Relaxed structures from a DFT study of Li on Al's site in MgAl2O4 (Fd-3m)

They can include metastable forms and reference structures, such as a clean host or a free molecule. Learned potentials proposed many of the starting structures, and made any amorphous part.

A periodic cell (Al23LiMg12O48, charge +1, net moment 3 μB), relaxed in DD-RSH-CAM with forces of up to 0.17 eV/Å left:
84
Lattice="-8.0847 -4.0424 4.0424 -4.0424 4.0424 8.0847 -4.0424 8.0847 -4.0424" pbc="T T T"
O -5.913 6.176 -1.906
Al -4.017 6.178 -1.912
O -9.987 3.913 -0.112
O -4.153 6.187 -0.083
O -5.935 7.968 -0.121
Al -2.028 2.033 -0.011
Al -8.067 4.039 -0.015
Al -6.072 6.068 0.019
O -3.924 1.9 0.122
O -6.169 4.169 0.117
O -7.973 5.945 0.121
Mg -6.974 9.187 0.926
Mg -7.05 1.003 1.017
Mg -11.123 5.063 0.983
O -3.92 0.106 1.912
O -10.225 1.934 1.934
O -2.135 1.909 1.906
O -7.963 4.093 1.874
O -6.193 5.939 1.92
O -8.232 7.925 1.851
Al -10.006 0.02 2.003
Al -2.027 0.005 2.014
Al -4.034 2.018 2.026
Al -6.051 4.032 2.028
Al -8.105 5.933 2.033
O -8.167 -0.108 2.14
O -5.931 2.129 2.131
O -4.152 3.927 2.132
O -12.236 3.958 2.138
O -10.008 6.166 2.099
Mg -5.052 -1.015 3.028
Mg -9.088 3.051 3.062
Mg -5.088 7.09 3.059
O -8.236 6.008 3.849
O -8.213 -1.902 3.914
O -10.007 -0.1 3.9
O -4.151 2.141 3.925
O -5.94 3.914 3.933
O -10.014 7.952 3.865
Al -8.084 0.003 4.038
Al -6.059 2.011 4.038
Al -4.039 4.053 4.031
Al -10.088 6.065 4.018
Al -12.126 4.072 4.081
Li -8.072 7.787 4.112
O -6.178 0.106 4.162
O -7.965 1.903 4.152
O -10.252 4.141 4.165
O -12.027 5.952 4.162
O -6.166 8.273 4.213
O -7.941 10.255 4.212
Mg -7.081 5.043 5.031
Mg -11.084 9.083 5.031
Mg -11.106 1.013 5.074
O -8.012 0.114 5.928
O -6.188 1.884 5.946
O -3.928 4.159 5.943
O -10.213 5.95 5.935
O -12.026 4.166 5.973
Al -6.157 -0.022 6.079
Al -8.098 2.027 6.059
Al -10.11 4.037 6.061
Al -12.111 6.071 6.053
O -9.99 2.139 6.183
O -8.191 3.924 6.178
O -14.024 6.179 6.201
O -5.955 6.196 6.153
O -12.229 7.976 6.178
O -7.949 8.259 6.203
Mg -5.154 3.111 6.979
Mg -9.095 -1.007 7.072
Mg -9.187 6.978 7.167
O -8.193 2.13 7.971
O -9.981 3.933 7.969
O -12.195 6.183 7.965
Al -10.101 2.02 8.086
Al -8.086 4.03 8.088
Al -14.051 6.056 8.104
O -10.22 0.107 8.203
O -12.011 1.915 8.197
O -6.183 4.169 8.196
O -10.219 1.905 9.994
Al -10.097 0.007 10.106
Al -12.12 2.017 10.097
